First-principles data

Na2MgPb (10-10) [P6_3/mmc, #194], 17.8 Å slab; WC; calculated band gap 0.0 eV; vs observed: bulk Na2MgPb (P63/mmc): band gap 0 eV (metallic, no gap)
Mg3SeO6 [R-3, #148]; DFT (PBEsol); ε(0) 9
GeBi2Te4 [R-3m, #166]; rVV10; electron band mass 0.12 m_0
RuRhCo2 (110) [P4/mmm, #123], 5.6 Å slab; DFT (PBE); work function 4.8 eV